Calculated properties

| Crystal | Space group | Case | Functional | Bulk modulus [GPa] | observed |
|---|---|---|---|---|---|
| CaRh$_3$Ge$_2$ | P6/mmm | - | r2SCAN | 152 | - |
| Y$_{10}$Sn$_3$Sb$_3$ | P$\bar{6}$2m | - | r²SCAN+rVV10 | 70 | - |
| Tm$_{10}$S$_{19}$ | P4$_2$/n | - | r²SCAN+rVV10 | 98 | - |
| LiRh2As | Fm-3m | - | r2SCAN | 183 | - |
| barium hexafluorohafnate | Cmme | - | r2SCAN | 68 | - |
| MnPt$_5$As | P4/mmm | - | r2SCAN | 210 | - |
| Sc3RhAl3Ge2 | P-62m | - | r²SCAN+rVV10 | 115 | - |
| Co$_2$Ni$_{13}$ | P$\bar{1}$ | - | r2SCAN | 220 | - |
| SrCu$_2$O$_2$ | I4$_1$/amd | - | r²SCAN+rVV10 | 87 | - |
| Nb$_2$Mn$_3$Al | P6$_3$/mmc | spin polarization neglected | r2SCAN | 224 | - |
| calcium molybdate | P4/nbm | - | r2SCAN | 84 | CaMoO4 (powellite, I41/a): bulk modulus 81 GPa (single crystal, 298 K, adiabatic) |
| Cu6ZnAl3 | P21/m | - | r2SCAN | 141 | - |
| α-lithium iridate | - | - | r2SCAN | 134 | bulk modulus 106 GPa (single crystal, synchrotron single-crystal XRD to 3.8 GPa) |
| NaYSi$_4$ | I$\bar{4}$m2 | - | r2SCAN | 74 | - |
| Sr16HgCo7Te8O48 | P-1 | - | r²SCAN+U | 136 | - |
| Bi$_2$SbSe$_3$ | P$\bar{3}$m1 | - | r2SCAN | 24 | - |
| V3Ga2C | P4132 | - | r2SCAN | 206 | - |
| BaCuGa | P$\bar{6}$m2 | - | r2SCAN | 42 | - |
| SnTaS$_2$ | P6$_3$/mmc | - | r²SCAN+rVV10 | 84 | - |
| Ca$_2$Nb$_3$O$_8$ | C2/m | - | r2SCAN | 137 | - |
| Rb2SiAs2 | Ibam | - | r²SCAN+rVV10 | 24 | - |
| NiVO$_4$ | C2/c | - | r2SCAN | 98 | - |
| MnTh$_4$O$_4$Se$_5$ | I4/mmm | - | r2SCAN | 104 | - |
| CaGaGe | P6$_3$/mmc | - | r2SCAN | 54 | - |